Computed values

Nb$_{4}$Ga$_{4}$BiSb$_{3}$ [I4mm] by PET-OMat-S (machine-learned potential) => isotropic shear modulus μ (Hill approximation) 58.65 GPa, Young's modulus (Voigt–Reuss–Hill average) 149.3 GPa, C$_{11}$ 233.5 GPa, C$_{12}$ 17.49 GPa, C$_{13}$ 74.81 GPa, C$_{33}$ 185.1 GPa
Mg$_{4}$PdCu$_{3}$ [P4/mmm] by SevenNet-0 (machine-learned potential) => isotropic shear modulus μ (Hill approximation) 22.31 GPa, Young's modulus (Voigt–Reuss–Hill average) 61.17 GPa, C$_{11}$ 120.6 GPa, C$_{12}$ 40.84 GPa, C$_{13}$ 74.23 GPa, C$_{33}$ 90.84 GPa
Ca$_{5}$CrSe$_{6}$ [C2/m] by MACE-MPA-0 (machine-learned potential) => isotropic shear modulus μ (Hill approximation) 29.85 GPa, Young's modulus (Voigt–Reuss–Hill average) 74.66 GPa, Poisson's ratio (Hill) 0.251, polycrystalline P-wave velocity 4.768 km/s, aggregate shear-wave velocity V$_{S}$ 2.751 km/s, Debye temperature Θ$_{D}$ from the average sound velocity 309.0 K
RbMgAgTe2 [I-4m2] by r2SCAN => isotropic shear modulus μ (Hill approximation) 10.61 GPa, Young's modulus (Voigt–Reuss–Hill average) 27.56 GPa, C$_{11}$ 52.68 GPa, C$_{12}$ 8.08 GPa, C$_{13}$ 12.45 GPa
MoCo$_{2}$Ni [P4/mmm] by PET-OMat-S (machine-learned potential) => isotropic shear modulus μ (Hill approximation) 107.8 GPa, Young's modulus (Voigt–Reuss–Hill average) 280.2 GPa, C$_{11}$ 331.6 GPa, C$_{12}$ 185.1 GPa, C$_{13}$ 178.1 GPa, C$_{33}$ 345.8 GPa
HgZn$_{6}$Se$_{7}$ [R3m] by PET-MAD-S 1.6 (machine-learned potential) => isotropic shear modulus μ (Hill approximation) 26.02 GPa, Young's modulus (Voigt–Reuss–Hill average) 67.90 GPa, C$_{11}$ 96.57 GPa, C$_{12}$ 38.58 GPa, C$_{13}$ 35.45 GPa, C$_{33}$ 110.0 GPa
Ag$_{7}$AuIn$_{2}$Sb [Cm] by MACE-MPA-0 (machine-learned potential) => isotropic shear modulus μ (Hill approximation) 16.12 GPa, Young's modulus (Voigt–Reuss–Hill average) 45.01 GPa, Poisson's ratio (Hill) 0.396, polycrystalline P-wave velocity 3.048 km/s, aggregate shear-wave velocity V$_{S}$ 1.265 km/s, Debye temperature Θ$_{D}$ from the average sound velocity 158.2 K
TiNbGa2As2 [P4mm], on the lattice of TiNbSi2As2 by PET-OMAD-S (machine-learned potential) => isotropic shear modulus μ (Hill approximation) 72.35 GPa, Young's modulus (Voigt–Reuss–Hill average) 188.1 GPa, C$_{11}$ 220.1 GPa, C$_{12}$ 147.6 GPa, C$_{13}$ 103.4 GPa, C$_{33}$ 262.8 GPa
ordered Sn$_{0.75}$Si$_{0.25}$O$_{2}$ [C222] by PBEsol => isotropic shear modulus μ (Hill approximation) 61.58 GPa, Young's modulus (Voigt–Reuss–Hill average) 164.6 GPa, Poisson's ratio (Hill) 0.337, polycrystalline P-wave velocity 6.599 km/s, aggregate shear-wave velocity V$_{S}$ 3.275 km/s
LiI [P6$_{3}$/mmc] by PBEsol+D3(BJ) => isotropic shear modulus μ (Hill approximation) 17.21 GPa, Young's modulus (Voigt–Reuss–Hill average) 42.73 GPa, Poisson's ratio (Hill) 0.242, polycrystalline P-wave velocity 3.310 km/s, aggregate shear-wave velocity V$_{S}$ 1.931 km/s [experiment: LiI (Fm-3m): longitudinal speed of sound = 2.846 km/s (isotropic speed); LiI (NaCl structure, Fm-3m): shear modulus = 10.89 GPa (polycrystal, 298 K, Voigt-Reuss-Hill average of single-crystal constants, from single-crystal elastic constants), Young's modulus = 27.45 GPa (polycrystal, 298 K, Voigt-Reuss-Hill average of single-crystal constants, from single-crystal elastic constants), transverse speed of sound = 1.609 km/s (polycrystal, derived from elastic constants and density, VRH average); LiI (rock salt, Fm-3m): Poisson's ratio = 0.261 (single crystal, 295 K, Hill average of single-crystal constants, ultrasonic pulse)]
Fe$_{2}$PtPdNi$_{4}$ [P4/mmm] by SevenNet-0 (machine-learned potential) => isotropic shear modulus μ (Hill approximation) 44.41 GPa, Young's modulus (Voigt–Reuss–Hill average) 119.6 GPa, C$_{11}$ 154.2 GPa, C$_{12}$ 103.6 GPa, C$_{13}$ 123.1 GPa, C$_{33}$ 183.9 GPa
KYbBr$_{3}$ [Pm$\bar{3}$m] by PBEsol (remark: 4f levels left out) => isotropic shear modulus μ (Hill approximation) 12.46 GPa, Young's modulus (Voigt–Reuss–Hill average) 32.09 GPa, C$_{11}$ 60.73 GPa, C$_{12}$ 7.45 GPa, C$_{44}$ 7.07 GPa
RuCu3Al4 [P4/mmm] by MACE-MPA-0 (machine-learned potential) => isotropic shear modulus μ (Hill approximation) 50.09 GPa, Young's modulus (Voigt–Reuss–Hill average) 135.0 GPa, C$_{11}$ 235.2 GPa, C$_{12}$ 69.67 GPa, C$_{13}$ 131.1 GPa, C$_{33}$ 196.6 GPa
Mn3FeCo4 [I4/mmm] by MACE-MPA-0 (machine-learned potential) => isotropic shear modulus μ (Hill approximation) 74.90 GPa, Young's modulus (Voigt–Reuss–Hill average) 179.2 GPa, highest Gamma-point phonon wavenumber of the calculated cell 227.4 cm⁻¹, Poisson's ratio (Hill) 0.197, polycrystalline P-wave velocity 4.830 km/s, aggregate shear-wave velocity V$_{S}$ 2.968 km/s
MnPt$_{7}$ [I4/mmm] by PET-OMat-S (machine-learned potential) => isotropic shear modulus μ (Hill approximation) 59.61 GPa, Young's modulus (Voigt–Reuss–Hill average) 162.2 GPa, C$_{11}$ 245.2 GPa, C$_{12}$ 174.7 GPa, C$_{13}$ 166.1 GPa, C$_{33}$ 237.4 GPa
Cs$_{2}$PdTeO$_{6}$ [P$\bar{3}$m1] by PBEsol => isotropic shear modulus μ (Hill approximation) 13.44 GPa, Young's modulus (Voigt–Reuss–Hill average) 35.72 GPa, C$_{11}$ 40.55 GPa, C$_{12}$ 17.90 GPa, C$_{13}$ 7.50 GPa